Calculated properties

Formula & Symmetry & Case & Functional & Remark & Result & experiment \\
\hline
Co1 Hf1 Si1 & Pnma & +1.2% biaxial strain in the (001) plane & DFT (PBEsol) & - & calculated band gap 0.00 eV & - \\
C2 Ge3 Pb1 & P3m1 & -2.25% biaxial strain in the (11-20) plane & MS0 & - & volume 17.2 Å³/atom & - \\
Bi3 Fe2 O9 Sc1 & C2/m & - & r2SCAN meta-GGA & doubtful: it includes the strain energy of another functional's geometry & energy of formation -1.59 eV/atom & - \\
Co2WGe2 & I4/mmm & - & DFT (PBEsol) & - & bulk modulus 215 GPa & - \\
Au2 V1 & P6/mmm & on the lattice of NbAu2 & DFT (PBEsol) & doubtful: a missing or small moment may come from starting with too little spin, or none & elastic constant C13 48.61 GPa; elastic constant C33 312.9 GPa; elastic constant C44 19.75 GPa; largest spin moment on one atom 0.000 μB & - \\
Be1 Se2 Te2 Zn3 & Pmm2 & - & PET-MAD-S 1.6 (machine-learned potential) & without LO-TO splitting & top optical phonon 478 cm-1 & - \\
Br1 Cl3 O4 Pb4 Sr2 & P1 & -3% biaxial strain in the (001) plane & evGW0@r2SCAN & - & calculated smallest direct gap 3.433 eV & - \\
Hf2NbS3Te3 & P3m1 & -1% biaxial strain in the (0001) plane & EV93 & - & density of states within about 0.2 eV of the Fermi level 0.501 states/eV per atom & - \\
Pb2S3 & R-3 & - & HSE06 hybrid DFT & - & calculated band gap 0.71 eV & - \\
C$_2$H$_9$N$_5$S$_7$ & P$\bar{1}$ & - & DFT-LDA & - & mean electron mass 2.68 m_e & - \\
CrB2 & R-3m & +2.4% biaxial strain in the (10-10) plane & HSE06 hybrid DFT & - & density of states within about 0.2 eV of the Fermi level 0.213 states/eV per atom & - \\
Ba1 Fe2 N4 O14 & C2/c & - & DFT (PBEsol) & - & density 3.144 g/cm³; mean distance to the nearest neighbour 1.411 Å; lattice constant a 9.805 Å; lattice constant b 11.48 Å; lattice constant c 9.973 Å; β of the conventional cell 95.29 ° & - \\
MgCd2Zn2O5 & I-4m2 & -1.6% biaxial strain in the (001) plane & DFT (PBEsol) & - & onset of strong absorption (10 per μm) 2.136 eV; reflectance at 589 nm 14.46 %; refractive index at 589 nm 2.097; extinction coefficient at 589 nm 0.463; refractive index at 193 nm 2.020; extinction coefficient at 193 nm 0.602 & - \\
VCr & Imma & - & HSE06 hybrid DFT & - & volume 12.0 Å³/atom & - \\
Co1 Pt2 Si3 Ti3 & P3m1 & - & DFT-LDA & doubtful: the average over energy may be far from the value at the Fermi level itself, and can even change the other way & density of states within about 0.2 eV of the Fermi level 0.557 states/eV per atom & - \\
Fe1 Sm1 Sn1 & P4/nmm & - & PET-OMat-S (machine-learned potential) & - & lowest optical phonon at the zone centre (negative if imaginary) -51.37 cm⁻¹ & - \\
Cd1 Mg2 Te4 Zn1 & Cm & -1.5% uniaxial strain along [001] & HSE06 hybrid DFT & - & mean electron mass 0.16 m_e & - \\
Cd1 I2 & - & 2D slab & DFT (PBEsol) & - & electron affinity 3.86 eV & - \\
Co1 Pd5 & Cmmm & at 7.5 GPa & r2SCAN-L & - & net moment 0.62 μB/atom & - \\
Ba1 Eu4 Y4 & I4/mmm & - & PET-OMat-S (machine-learned potential) & - & bulk modulus 20 GPa & - \\
CaTaNbIr3 & I4/mmm & - & PET-OMat-S (machine-learned potential) & - & shear modulus (Hill average) 55.12 GPa; Young's modulus (Hill average) 146.2 GPa; elastic constant C11 201.7 GPa; elastic constant C12 89.65 GPa; elastic constant C13 107.8 GPa; elastic constant C33 260.6 GPa & - \\
P1 Sb2 Sc4 Te1 & P4/mmm & - & PET-OMAD-S (machine-learned potential) & - & elastic constant C44 29.23 GPa; Poisson's ratio (Hill average) 0.257; longitudinal speed of sound in a polycrystal 5.110 km/s; transverse speed of sound in a polycrystal 2.921 km/s; elastic Debye temperature 340.4 K & - \\
Al3 Ru4 W1 & Cmmm & - & PET-MAD-S 1.6 (machine-learned potential) & - & bulk modulus 208 GPa & - \\
C1 Te2 & Pnma & - & PET-OMat-S+D3(BJ) (machine-learned potential) & without LO-TO splitting & top optical phonon 1083 cm-1 & - \\
Ag3AlGa2S6 & P31c & +2.4% uniaxial strain along [11-20] & HSE06 hybrid DFT & - & calculated band gap 2.02 eV & - \\
kesterite Cu$_2$ZnSnS$_4$ & - & at 4 GPa & r2SCAN meta-GGA & - & hole mass (harmonic mean over directions) 0.348 m_e & - \\
Cu2 O6 Sc1 Ta1 & R3 & - & r2SCAN meta-GGA & doubtful; without LO-TO splitting & top optical phonon 763 cm-1 & - \\
Li2 Lu1 Na1 P2 & P$\bar{3}$m1 & - & MACE-MPA-0 (machine-learned potential) & - & lowest optical phonon at the zone centre (negative if imaginary) 118.0 cm⁻¹ & - \\
B2 VRu & Pm$\bar{3}$m & - & rev-vdW-DF2 & - & volume 13.3 Å³/atom & volume = 13.37 Å³/atom (diffraction) \\
Ru3 Ta2 & C2/m & - & RPA@r2SCAN & - & energy of formation -0.15 eV/atom & - \\
CaAg2 & P6/mmm & - & PET-OMat-S (machine-learned potential) & without LO-TO splitting & top optical phonon 146 cm-1 & - \\
paramontroseite VO$_2$ & - & -1.6% biaxial strain in the (010) plane & DFT (PBEsol) & - & net moment 0.33 μB/atom & - \\